Simulation summary

Ni6RhCo (P4/mmm, no. 123)
functional: MACE-MPA-0 (machine-learned potential)
lowest optical phonon frequency at Γ (imaginary shown as negative): 126.5 cm^-1

NiAg4 (Immm, no. 71)
functional: optPBE-vdW
average volume per atom: 17 A^3/atom

SrCa3Po4 (Pm-3m)
functional: mBJ+SOC
calculated E_g^dir: 1.235 eV

La4Al2O (I4/mmm, no. 139), cell parameters taken from La4In2O
functional: DFT-PBEsol
c33: 53.63 GPa
c44: 9.72 GPa
VRH Poisson's ratio: 0.327
polycrystalline longitudinal sound velocity: 3.713 km s⁻¹
polycrystalline transverse sound velocity: 1.883 km s⁻¹
Debye temperature (elastic): 205.1 K

BiInSb2Te6 (C2, no. 5), ordered C2 structure with 58% unlike-atom pairs
functional: PET-OMAD-S (machine-learned potential)
bulk modulus B_0: 47 GPa

W3S2Se2Te2 (P3m1, no. 156), -2% (0001) biaxial strain
functional: HSE12s
remark: doubtful: the gap is so narrow that the bands may be crossed or inverted
calculated E_g^dir: 0.526 eV

CaPdAgPb2 (I-4m2, no. 119)
functional: rMS-RPBEl
average volume per atom: 26 A^3/atom

Sc5HfMn4 (P4/mmm, no. 123)
functional: AM05
remark: doubtful: it includes the strain energy of another functional's geometry
formation enthalpy: 0.2 eV atom⁻¹

Ruddlesden–Popper Sr3V2O7, +2.4% [100] uniaxial strain
functional: DFT-r2SCAN
c: 20.02 Å
D_calc: 5.242 g/cm3
⟨d_NN⟩: 2.088 Å
minimum first-shell coordination distance d_min of Sr: 2.492 Å
distance from Sr to its farthest first-shell neighbor: 2.753 Å
mean transverse strain ε_trans: -0.628 %
experiment: unstrained Sr3V2O7 (I4/mmm): a = 3.839, c = 20.262 Å (single crystal, single-crystal diffraction)

In3BP4 (Amm2, no. 38)
functional: DFT-r2SCAN
calculated band gap E_g: 0.3 eV

Pd7AgCuSn3 (Imm2, no. 44)
functional: DFT-r2SCAN
density of states within about 0.4 eV of the Fermi energy: 0.374 states/eV per atom

NbRuCoGa (F-43m, no. 216)
functional: AM05+SOC
magnetic moment per atom: 0.2 μ_B/atom

AuCd5Ga4 (R-3m, no. 166)
functional: DFT-r2SCAN
calculated band gap E_g: 0.0 eV

In3Te4 (R-3m, no. 166), -0.8% [1-100] uniaxial strain
functional: r2SCAN+D3(BJ)
lattice parameter a: 4.248 Å
c: 41.34 Å
D_calc: 6.558 g/cm3
⟨d_NN⟩: 2.925 Å
minimum first-shell coordination distance d_min of Te: 2.858 Å
distance from Te to its farthest first-shell neighbor: 3.215 Å
experiment: unstrained In3Te4 (hR7, R-3m): a = 4.27, c = 40.9 Å

Pt3Cu4 (R3m, no. 160), +2% (0001) biaxial strain
functional: PET-OMat-S (machine-learned potential)
strain-induced change in total energy: 10.52 meV per atom
mean in-plane stress σ_∥ (positive = tensile): 5.858 GPa

NbCoNiAl (F-43m, no. 216), -1.5% (001) biaxial strain
functional: SevenNet-l3i5 (machine-learned potential)
strain-induced change in total energy: -0.432 meV per atom
mean in-plane stress σ_∥ (positive = tensile): 0.396 GPa

LaPdSi2 (Cmcm, no. 63)
functional: PET-OMAD-S (machine-learned potential)
average volume per atom: 19 A^3/atom

SrNi3O4 (Pm-3n, no. 223)
functional: PBEsol+DMFT
maximum long-time d-shell magnetic moment in the paramagnetic phase: 1.825 μ_B
max. instantaneous d moment: 1.876 μ_B

C2HCl5 (P2_1/c, no. 14)
functional: DFT (LDA)
remark: doubtful: it includes the strain energy of another functional's geometry
formation enthalpy: -0.3 eV atom⁻¹

Mg2Cd5ZnO8 (P4mm)
functional: rev-vdW-DF2
density of states within about 0.4 eV of the Fermi energy: 0.192 states/eV per atom

ordered AlP0.4As0.6 (Imm2, no. 44)
functional: DFT-r2SCAN
remark: doubtful
effective mass of electrons: 0.32 m₀

Ti3Nb4N7 (R-3m), at 6 GPa
functional: optB88-vdW
density of states within about 0.4 eV of the Fermi energy: 0.449 states/eV per atom

TiNi2Pt (P4/mmm, no. 123)
functional: PBEsol+DMFT
maximum long-time d-shell magnetic moment in the paramagnetic phase: 0.072 μ_B
max. instantaneous d moment: 1.587 μ_B
mass enhancement factor: 1.202

Au4Ga3Bi3 (P3m1, no. 156)
functional: MS-PBEl
density of states within about 0.2 eV of the Fermi energy: 0.398 states/eV per atom